Q: What does DFT-r2SCAN give for ordered Ga1.5Al1.5PBi2 in P3m1, no. 156?
A: The enthalpy of formation is -0.09 eV atom⁻¹.

Q: What does DFT (LDA) give for Ca2Cd3Se4Te in Cm (remark: doubtful: it includes the strain energy of another functional's geometry)?
A: The enthalpy of mixing ΔH_mix from the I4/m end members Ca5Se4Te and Cd5Se4Te is 17.66 meV atom⁻¹.

Q: What does DFT-HSE06 give for ordered Sr0.25Ca0.75Hg2 in Cm, no. 8 (remark: doubtful)?
A: The electronic density of states near the Fermi level (within about 0.4 eV) is 0.432 states/eV per atom.

Task: estimate the DFT-r2SCAN result for Sn2GeSi in Pmm2 (-2.25% uniaxial strain along [010], other dimensions held).
Answer: mean nearest-neighbour (NN) spacing 2.539 Å, minimum distance from Sn to its nearest neighbors 2.580 Å and d_max from Sn to its first coordination shell 2.761 Å

Q: What does PET-MAD-S 1.6 (machine-learned potential) give for SiGe in P63mc (+0.5% biaxial strain in the (10-10) plane) (remark: without LO-TO splitting)?
A: The top zone-centre optical mode is 408 cm-1.
As measured, Si0.5Ge0.5 (diamond-type random alloy, Fd-3m) has a highest zone-centre phonon of 490 cm⁻¹ (film, 300 K, Raman scattering).

Task: estimate the HSE06+D3(BJ) result for LaH2I in R-3m.
Answer: stiffness matrix element C13 10.83 GPa, stiffness matrix element C33 55.52 GPa, stiffness matrix element C44 14.11 GPa and Poisson's ratio (Voigt–Reuss–Hill average) 0.232

Task: estimate the TM result for intermetallic Pt2CuGa in Pmmm, no. 47.
Answer: enthalpy of formation -0.48 eV atom⁻¹

Q: What does DFT-HSE06 give for intermetallic Nb5Mo in Cmmm, no. 65 (-3.6% uniaxial strain along [010], other dimensions held) (remark: doubtful: differences from other cells or methods may come from unequal k-meshes, smearings or other settings; without LO-TO splitting)?
A: The top zone-centre optical mode is 258 cm-1.

Q: What does DFT-HSE06 give for chalcopyrite CdSiP2?
A: The calculated direct band gap is 2.015 eV.
Experimentally, it has a smallest direct gap of 2.71 eV (chalcopyrite, 90 K, thermoreflectance).

Task: estimate the DFT-PBEsol result for IrAl5 in Pmmm.
Answer: volume 15.0 Å^3/atom

Task: estimate the DFT-HSE06 result for CrB-type YGe in Cmcm (+0.8% biaxial strain in the (001) plane).
Answer: lowest q = 0 optical phonon frequency ν_opt (minus sign if imaginary) 107.8 cm-1

Task: estimate the DFT-PBEsol result for Ag2SnSe2Te in Cmc21, no. 36.
Answer: volume 28.7 Å^3/atom

Q: What does DFT (LDA) give for thallium copper telluride (TlCuTe) in P4/nmm, no. 129 (remark: doubtful: it relaxed to a cell whose proportions differ from the given one's by over 8%; without LO-TO splitting)?
A: The top zone-centre optical mode is 178 cm-1.

Q: What does DFT-r2SCAN give for ordered Rb0.5Na0.5IO3 in Pm, no. 6?
A: The enthalpy of formation is -0.97 eV atom⁻¹.

Task: estimate the DFT-r2SCAN result for rubidium gold bromide (Rb4AuBr3) in Cmmm, no. 65.
Answer: lowest q = 0 optical phonon frequency ν_opt (minus sign if imaginary) 27.03 cm-1, ε_∞ (isotropic average) 2.670 and isotropically averaged refractive index n(λ → ∞) 1.634

Q: What does DFT-PBEsol give for HgF2 in Pnma (+3% uniaxial strain along [100], other dimensions held) (remark: without LO-TO splitting)?
A: The top zone-centre optical mode is 356 cm-1.